DFT results

Crystal & Space group & experimental value & Method & Cell volume per atom [Å³/atom] \\
\hline
Co2Ni5Rh & Pbam & - & r²SCAN & 11.1 \\
AlRh2Sc3 & P4/mmm & - & r²SCAN & 17.5 \\
Cs2K12Se7 & P-6 & - & r2SCAN+rVV10 & 35.2 \\
Cs2SnAsH & P21/m & - & r2SCAN+rVV10 & 34.1 \\
Na6Sr3P4S16 & R3m & - & r²SCAN & 23.2 \\
ammonium dihydrogen arsenate & I-42d & volume 9.53 Å³/atom (diffraction) & r²SCAN & 9.2 \\
Ca4ScNb3N8 & R-3m & - & r²SCAN & 12.2 \\
C6Mn12Y & R-3m & - & r²SCAN & 10.2 \\
CaGe2Rh3 & P6/mmm & - & r²SCAN & 17.0 \\
Al7Ga5 & C2/m & - & r²SCAN & 16.5 \\
Cl6MgRbRh & P312 & - & r2SCAN+rVV10 & 27.5 \\
Al4BaRu & Pmma & - & r²SCAN & 21.8 \\
Br6K2V & C2/m & - & r2SCAN+U+rVV10 & 29.5 \\
Fr2YbCl4 & I4/mmm & - & r2SCAN+rVV10 & 35.7 \\
silver nitrate & Pbca & volume 12.97 Å³/atom (diffraction) & r²SCAN & 12.7 \\
Ca3N3Os & P63/m & - & r²SCAN & 16.7 \\
Mn4Pr3Sn4 & Immm & - & r²SCAN & 24.1 \\
Ni2RhZn3Zr3 & P-62m & - & r²SCAN & 15.8 \\
Ba4Fe3O12Y & P-1 & - & r2SCAN+U & 14.2 \\
Ag5InLa6 & Cmmm & - & r²SCAN & 28.3 \\
CaLi2O7Ta2 & Cmcm & - & r²SCAN & 11.5 \\
Hf3MnIr2 & Cmmm & - & r²SCAN & 16.8 \\
MnAu3Al2 & Cmmm & - & r²SCAN & 16.1 \\
CaIn3Y2 & P4/mmm & - & r²SCAN & 27.0 \\